Computed values

Q: What does PET-OMat-S (machine-learned potential) give for Ac2AlInTe4 (space group Pm)?
A: The cell volume per atom is 33 Å3/atom.

When WO3 (P4/nmm) is measured, the volume is 13.83 Å³/atom (diffraction).
Q: What does MS-PBEl give for tungsten trioxide (space group P4/nmm)?
A: The cell volume per atom is 14 Å3/atom.

Q: What does r²SCAN+SOC give for LaLu2Cu (space group P4mm)?
A: The cell volume per atom is 27 Å3/atom.

Task: estimate the MACE-MPA-0 (machine-learned potential) result for HfTaIn4 (space group P4/mmm) (-2% biaxial strain in the (001) plane).
Answer: cell volume per atom 22 Å3/atom

Q: What does HSE06+D3(BJ) give for dichlorodifluoromethane (space group Fdd2) (pressurized to 1.5 GPa)?
A: The cell volume per atom is 18 Å3/atom.

Task: estimate the MACE-MPA-0 (machine-learned potential) result for Ti2VMoN2 (space group Imm2) (-2% strain applied along the [001] axis).
Answer: cell volume per atom 12 Å3/atom

Task: estimate the r²SCAN-L result for TaTiN (space group P31m).
Answer: cell volume per atom 13 Å3/atom

Task: estimate the DFT (PBEsol) result for CaYAg2Ge2 (space group P-3m1).
Answer: cell volume per atom 21 Å3/atom

Task: estimate the PET-MAD-S 1.6 (machine-learned potential) result for LaLuS2F2 (space group C2/m).
Answer: cell volume per atom 18 Å3/atom

Task: estimate the DFT (r2SCAN) result for HfTiAu2 (space group P4mm) (biaxial ε_∥ = -0.75%, (001) plane).
Answer: cell volume per atom 18 Å3/atom

Task: estimate the r²SCAN+SOC result for BaZn2GeSn (space group I4mm).
Answer: cell volume per atom 24 Å3/atom

Task: estimate the DFT (PBEsol) result for CaAuAlSi2 (space group I-4m2).
Answer: cell volume per atom 18 Å3/atom

Q: What does HSE06+D3 give for hafnium disulfide (space group R-3m) (+0.5% strain applied along the [0001] axis)?
A: The cell volume per atom is 23 Å3/atom.

Task: estimate the HISS result for Ga4NP2Sb (space group P3m1) (+1% strain applied along the [1-100] axis).
Answer: cell volume per atom 20 Å3/atom

Q: What does SevenNet-0 (machine-learned potential) give for WCo2Ni (space group I4/mmm)?
A: The cell volume per atom is 12 Å3/atom.

Task: estimate the DFT (r2SCAN) result for HfTaVSi6 (space group P2).
Answer: cell volume per atom 14 Å3/atom

Task: estimate the hybrid DFT (HSE06) result for CsCdP (space group P63/mmc).
Answer: cell volume per atom 33 Å3/atom

Task: estimate the PET-OMAD-S (machine-learned potential) result for GePb2Si2C4Sn (space group P1).
Answer: cell volume per atom 16 Å3/atom

Q: What does r²SCAN+rVV10 give for W2SnSe3S2Te (space group Cm)?
A: The cell volume per atom is 23 Å3/atom.

Task: estimate the MS1 result for MgAuF4 (space group P21/c).
Answer: cell volume per atom 13 Å3/atom

Task: estimate the PET-OMat-S (machine-learned potential) result for cubic gallium antimonide (biaxial ε_∥ = +1%, (001) plane).
Answer: cell volume per atom 30 Å3/atom

Measurements on unstrained SrO (Fm-3m) find a volume of 17.19 Å³/atom (298 K, diffraction).
Q: What does PET-OMAD-S (machine-learned potential) give for rock-salt strontium oxide (space group Fm-3m) (biaxial ε_∥ = +2.4%, (110) plane)?
A: The cell volume per atom is 17 Å3/atom.

Q: What does hybrid DFT (HSE06) give for ScCuRhSi2 (space group I-4m2)?
A: The cell volume per atom is 15 Å3/atom.

Q: What does hybrid DFT (HSE06) give for Gd3RbNa2S6 (space group C2/m)?
A: The cell volume per atom is 25 Å3/atom.